With MACE-MPA-0 (machine-learned potential), we obtain for Al4HfZrC5 [R3m] a formation energy of -0.44 eV/atom.
Calculations on an atomically thin sheet of SSe3Zr2 (both in-plane lattice constants changed by -3%) with GFN1-xTB (tight binding) (remark: doubtful) yield a conduction-band effective mass of 2.36 m_e.
With r2SCAN+rVV10, we obtain for cubic STO [Pm-3m, #221] (-0.8% [110] uniaxial strain) a volume per atom of 11.9 Å³/atom. As measured, unstrained SrTiO3 (Pm-3m) has a volume of 11.91 Å³/atom (diffraction).
Calculations on C2Si3 [Cm] (-1.2% uniaxial strain along [100]) with revPBE yield a theoretical VBM–CBM gap of 0.00 eV.
With WC, we obtain for the lanthanum scandium aluminum selenide La2ScAlSe6 [P4/mmm, #123] a theoretical VBM–CBM gap of 0.36 eV.
Calculations on intermetallic CdAl4 [R-3m, #166] with DFT-r2SCAN yield an average DOS within approximately ±0.2 eV of the Fermi level of 0.400 states/eV per atom.
With GFN1-xTB (tight binding), we obtain for a sheet of MoSe2 (-0.5% uniaxial strain along a shortest lattice vector) a strain energy per atom of 0.188 meV per atom and a 2D uniaxial stress σ (positive in tension) of -0.376 N/m.
With DFT-r2SCAN, we obtain for intermetallic TiFe [Pm-3m, #221] (ε_biax = +2.4% in the (001) plane) a volume per atom of 13.2 Å³/atom. As measured, unstrained TiFe (Pm-3m) has a volume of 13.18 Å³/atom (diffraction).
With DFT-PBEsol, we obtain for Al5B2P7 [Imm2, #44] (ε_biax = +3% in the (001) plane) a volume per atom of 18.2 Å³/atom.
Calculations on gallium(III) oxide [R3m, #160] (constrained to the Al2O3 lattice) with optB88-vdW yield a theoretical smallest direct gap of 3.036 eV. In the lab, unstrained Ga2O3 (β, C2/m) shows a smallest direct gap of 4.9 eV (ARPES).
With DFT (LDA), we obtain for intermetallic NbCu5 [P6_322, #182] (remark: doubtful: the average over energy may be far from the value at the Fermi level itself, and can even change the other way) an average DOS within approximately ±0.4 eV of the Fermi level of 0.609 states/eV per atom.
With DFT-HSE06, we obtain for GaGe2SbSe5 [P3m1, #156] a theoretical VBM–CBM gap of 0.42 eV.
Calculations on an atomically thin sheet of titanium tin selenide TiSnSe4 (both in-plane lattice constants changed by +3.2%) with DFT-PBEsol (remark: doubtful) yield an average DOS within approximately ±0.2 eV of the Fermi level of 0.236 states/eV per atom.
Calculations on the tungsten rhenium selenide WReSe4 [P-6m2, #187] (pressure: 2 GPa) with PBE+D3(BJ) yield an a of 3.237 Å, a cell parameter along the c axis of 12.49 Å, a density of 10.05 g/cm^3, an average nearest-neighbor distance of 2.525 Å, a smallest first-neighbour distance of rhenium of 2.522 Å and a first-shell Re bond distance (max.) of 2.522 Å.
With DFT-r2SCAN, we obtain for the niobium boride Nb3B4 [Immm, #71] (ε_biax = -1% in the (001) plane) an average DOS within approximately ±0.2 eV of the Fermi level of 0.279 states/eV per atom.
Calculations on Mn2O5Sb2 [P-3m1, #164] (pressure: 4.5 GPa) with rev-vdW-DF2 yield a volume per atom of 12.9 Å³/atom.
With MACE-MPA-0 (machine-learned potential), we obtain for Mn3Cu3CdAl5 [P4mm] a lowest zone-center optical phonon frequency (negative if imaginary) of 56.74 cm⁻¹.
With WC, we obtain for Mo4FeS8 [F-43m] (on the lattice of V4FeS8) a total magnetic moment per atom of 0.23 μ_B/atom.
Calculations on MgCdZn2O4 [P1] (P1 order with 73% unlike pairs) with PBE+D3(BJ) yield a harmonic mean of the directional hole effective masses of 0.649 m_e.
Calculations on the scandium gallium aluminum nitride Sc3GaAl4N8 [R-3m, #166] with DFT-PBE yield an a of 6.049 Å, a cell parameter along the c axis of 14.83 Å, a density of 4.501 g/cm^3 and an average nearest-neighbor distance of 2.103 Å.
Calculations on W3MoSe6Te2 [Pmm2] (-2% uniaxial strain along [001]) with PBE+D3(BJ) (remark: doubtful) yield a harmonic mean of the directional hole effective masses of 0.657 m_e.
Calculations on C2N3Ta2W3 [P3m1, #156] with DFT-PBE yield a volume per atom of 10.6 Å³/atom.
With PBE+D3(BJ), we obtain for GaSeTeTl [P-6m2, #187] (-2.25% [1-100] uniaxial strain, lateral dimensions fixed) a strain energy per atom of 2.645 meV per atom and a uniaxial stress (tension positive) of -1.007 GPa.
With PBE+D3(BJ), we obtain for C2GeSi [R3m, #160] (pressure: 2 GPa) a volume per atom of 11.7 Å³/atom.
With DFT-PBE, we obtain for the cesium sodium fluoride CsNaF2 [R-3m, #166] (remark: doubtful) a harmonic mean of the directional hole effective masses of 2.250 m_e.
Calculations on Fe2TiO5 [Cmc21] (+1.5% uniaxial strain along [100]) with rigid-ion Morse (force field) yield a strain energy per atom of 1.785 meV per atom and a uniaxial stress (tension positive) of 3.406 GPa.
Calculations on GeSi12Sn [R3m, #160] (ε_biax = +1.5% in the (0001) plane) with GFN1-xTB (tight binding) yield a strain energy per atom of 4.909 meV per atom and a ⟨σ_∥⟩ (tension positive) of 2.287 GPa.
With DFT-PBE, we obtain for the indium scandium aluminum nitride In3ScAl2N6 [P31m, #157] a formation energy of -0.60 eV/atom.
Calculations on zinc-blende gallium(III) phosphide (ε_biax = +0.8% in the (001) plane) with PBE+D3 yield a theoretical smallest direct gap of 1.491 eV. Experiment gives unstrained GaP (F-43m) a smallest direct gap of 2.78 eV (298 K, at zone centre).
With DFT (LDA), we obtain for LaPd2As2 [I4/mmm] (+1% biaxial strain in the (001) plane) a perpendicular strain ε_⊥ along the (001) normal of -1.202 %.
With PET-OMAD-S (machine-learned potential), we obtain for HfO2 [C2/m] (-0.8% biaxial strain in the (100) plane) a strain energy per atom of 1.522 meV per atom and a ⟨σ_∥⟩ (tension positive) of -2.157 GPa.
With r2SCAN+D3(BJ), we obtain for AlB4N3As2 [Cm] (at 4 GPa) an a of 7.944 Å, a unit-cell parameter b of 6.393 Å, a cell parameter along the c axis of 4.994 Å, a density of 3.610 g/cm^3, an average nearest-neighbor distance of 1.581 Å and a smallest first-neighbour distance of boron of 1.409 Å.